Measurements on Bi2Pd (I4/mmm) find a volume of 24.46 Å³/atom (diffraction). With optB88-vdW, we obtain for Bi2Pd [Fm-3m] a cell volume per atom of 27.3 Å³ per atom.
With vdW-DF3-opt1, we obtain for KRb4CuO2Se [P4/mmm] a cell volume per atom of 29.4 Å³ per atom.